BaCu3Zn9 in C2/m, No. 12
functional: r²SCAN
5d-projected local density of states at the Fermi level per eV per barium atom: 1.36
3d-projected local density of states at the Fermi level per eV per copper atom: 0.11
3d-projected local density of states at the Fermi level per eV per zinc atom: 0.008

Zn4B6O12Se in I-43m
functional: HSE
theoretical minimum direct band gap: 6.20 eV
theoretical band gap including spin-orbit coupling: 6.15 eV
experimental value: band gap = 4.42 eV (optical)

Tl2Cr2TeS6 in C2/m, No. 12
functional: r²SCAN
nearest-neighbour bond length d(Cr–S): 2.45 Å
nearest-neighbour bond length d(Te–S): 2.63 Å
nearest-neighbour bond length d(Tl–S): 3.16 Å

TaGa2Al in I4/mmm, No. 139
functional: r²SCAN
mean imaginary dielectric constant ε₂ due to interband transitions at wavelengths of 800 to 2500 nm: 12

Na5AuO2(CO3) in Pmm2
functional: HSE
theoretical minimum direct band gap: 3.18 eV
theoretical band gap including spin-orbit coupling: 3.01 eV
theoretical direct band gap with SOC: 3.07 eV

ScZr3 in Imm2
functional: r²SCAN
imaginary part of the interband dielectric function at 3 eV: 15
imaginary part of the interband dielectric function at 5 eV: 7.3

K2Zn2O3 in P21/c, No. 14
functional: r²SCAN
Zn quadrupolar coupling magnitude: 14.6 MHz
position of the highest-frequency peak in the zinc NQR spectrum: 4.34 MHz

Cr2TiSe4 in C2/m, No. 12
functional: r²SCAN
elastic constant C11: 116 GPa
elastic constant C12: 38.1 GPa
elastic constant C13: 46.4 GPa
elastic constant C22: 141 GPa
elastic constant C23: 48.2 GPa
elastic constant C33: 140 GPa